DFT-HSE06 gives InBH4 (F-43m) a calculated smallest direct band-gap energy E_g,dir of 3.81 eV. DFT-HSE06 predicts that lead bismuth oxide (PbBi₂O₄) (No. 1) has a calculated smallest direct band-gap energy E_g,dir of 2.55 eV. When Ga0.75Al0.25N (alloy, P63mc) is measured, the band gap is 3.95 eV (film, 106 nm, 300 K, spectroscopic ellipsometry). DFT-r2SCAN gives ordered Ga₀.₇₅Al₀.₂₅N (No. 31) a calculated smallest direct band-gap energy E_g,dir of 2.99 eV. DFT-HSE06 gives RbCuGaAlS₄ (No. 15) a calculated smallest direct band-gap energy E_g,dir of 2.93 eV. DFT-HSE06 predicts that cesium lanthanum hydride (Cs₃LaH₆) (No. 225) has a calculated smallest direct band-gap energy E_g,dir of 3.10 eV, a calculated band gap in the presence of spin-orbit coupling of 3.02 eV, a mass per unit volume of 3.15 g/cm³ and a decomposition energy ΔE_d (compound minus competing phases) of 148 meV atom⁻¹. DFT-HSE06 gives Zn₃Te₂Se (No. 9) a calculated smallest direct band-gap energy E_g,dir of 2.23 eV. DFT-HSE06 predicts that Pr₂O₂(CN₂) (No. 164) (remark: 4f levels left out) has a calculated smallest direct band-gap energy E_g,dir of 4.92 eV. DFT-r2SCAN gives Ba3O2(O2) (P63mc) a calculated smallest direct band-gap energy E_g,dir of 3.12 eV. DFT-HSE06 gives BaSrLaAlS₅ (No. 46) a calculated smallest direct band-gap energy E_g,dir of 3.07 eV, a mass per unit volume of 4.15 g/cm³ and a decomposition energy ΔE_d (compound minus competing phases) of 2 meV atom⁻¹. DFT-HSE06 predicts that PbMgTeO₆ (No. 150) has a calculated smallest direct band-gap energy E_g,dir of 2.16 eV. DFT-HSE06 gives palladium oxide (PdO₂) (No. 58) a calculated smallest direct band-gap energy E_g,dir of 1.91 eV. DFT-HSE06 gives bismuth copper chloride (BiCuCl₄) (No. 14) a calculated smallest direct band-gap energy E_g,dir of 3.14 eV and a calculated band gap in the presence of spin-orbit coupling of 2.19 eV.